Calculated properties

Mg3V2O8 (space group Cmce, #64) by PBEsol → V/N 11.0 Å³ per atom
Mn3Zn11 (space group Immm, #71), -3% equibiaxial strain in (001) by r2SCAN (remark: doubtful) → V/N 14.0 Å³ per atom
KSbF4 (space group C2) by r2SCAN → V/N 17.7 Å³ per atom [lab value: KSbF4 (Pmmn): volume = 17.79 Å³/atom (diffraction)]
TiReS4 (space group P-3m1, #164) by r2SCAN+D3(BJ) → V/N 18.5 Å³ per atom
FeCo5Al4 (space group P4/mmm, #123) by PET-OMat-S (machine-learned potential) → V/N 11.6 Å³ per atom
Cu2SiTe3 (space group Cc) by r2SCAN → V/N 26.0 Å³ per atom
Sr2MgTe3 (space group P-3m1), P-3m1 order with 17% unlike pairs by SevenNet-0 (machine-learned potential) → V/N 34.1 Å³ per atom
Ba3Sr3SnPb2Ge3 (space group C2, #5) by PBEsol → V/N 33.6 Å³ per atom
USiS (space group P4/nmm, #129) by HSE06 → V/N 19.9 Å³ per atom [lab value: volume = 19.59 Å³/atom (diffraction)]
Ti6Co5Ni (space group Immm, #71) by MACE-MPA-0 (machine-learned potential) → V/N 13.3 Å³ per atom
Ca3YNP2 (space group Immm, #71) by PBEsol → V/N 21.7 Å³ per atom
In3Y4Fe2 (space group P2/m, #10) by r2SCAN → V/N 23.7 Å³ per atom
cubic PbZrO3 (space group Pm-3m, #221) by r2SCAN → V/N 14.4 Å³ per atom [lab value: PbZrO3 (Pbam): volume = 14.25 Å³/atom (300 K, diffraction)]
CO2 (space group P4_2/mnm, #136), P = 1.5 GPa by SevenNet-0+D3(BJ) (machine-learned potential) (remark: doubtful: it relaxed to a cell whose proportions differ from the given one's by over 8%) → V/N 13.0 Å³ per atom [lab value: CO2 (Pa-3) at ambient pressure: volume = 14.82 Å³/atom (150 K, diffraction)]
Sc3Ga2Al3P8 (space group Cmm2, #35) by r2SCAN → V/N 22.5 Å³ per atom
CaZrTi2O7 (space group C2, #5) by rigid-ion Morse (force field) (remark: doubtful: it relaxed to a cell whose proportions differ from the given one's by over 8%) → V/N 14.4 Å³ per atom
TaNb2Ru8Co (space group Cm) by MACE-MPA-0 (machine-learned potential) → V/N 14.7 Å³ per atom
Mg2La2Sb2O (space group I4/mmm, #139) by MACE-MPA-0 (machine-learned potential) → V/N 23.9 Å³ per atom
CuAuAl2Se4 (space group I-4, #82), P = 2 GPa by PBEsol → V/N 22.1 Å³ per atom
Hf4TaS9Te (space group P3m1) by rev-vdW-DF2 → V/N 22.1 Å³ per atom
Mo4SiGe (space group Pmc2_1, #26) by r2SCAN → V/N 14.9 Å³ per atom
RuPt3 (space group P4/nmm, #129), P = 10 GPa by BEEF-vdW → V/N 14.8 Å³ per atom
CrCo2Ge (space group P4/mmm), +0.8% biaxial strain in the (110) plane by PBEsol → V/N 11.5 Å³ per atom
PbF2 (space group P4/nmm, #129) by HSE06 → V/N 15.9 Å³ per atom [lab value: PbF2 (Fm-3m): volume = 17.38 Å³/atom (diffraction)]
FeZn (space group P4/mmm, #123) by SevenNet-l3i5 (machine-learned potential) → V/N 12.8 Å³ per atom
CuAlSiTe4 (space group I-4, #82) by MACE-MPA-0 (machine-learned potential) → V/N 30.3 Å³ per atom
CoNi3Ge2 (space group P4mm, #99), +2.4% equibiaxial strain in (001) by r2SCAN-L → V/N 12.5 Å³ per atom
Al3GaP4S12Se4 (space group P1, #1), -1% equibiaxial strain in (001) by r2SCAN → V/N 23.5 Å³ per atom
NaCl-type ZnSe, P = 8 GPa by PBEsol → V/N 16.9 Å³ per atom [lab value: ZnSe (F-43m) at ambient pressure: volume = 22.55 Å³/atom (diffraction)]
MnPb3O8 (space group R-3m, #166) by BEEF-vdW (remark: doubtful: it relaxed to a cell whose proportions differ from the given one's by over 8%) → V/N 14.8 Å³ per atom
MgScAg2 (space group P4/mmm, #123) by PET-OMat-S (machine-learned potential) → V/N 19.6 Å³ per atom
Ni2Au2In3Sn (space group Pmm2) by PBEsol → V/N 18.2 Å³ per atom